HSE06@PBE gives gallium(II) telluride (space group P63mc) a calculated lowest direct bandgap of 1.085 eV. Experimentally, GaTe (P63/mmc) has a smallest direct gap of 1.45 eV (film, optical transmission).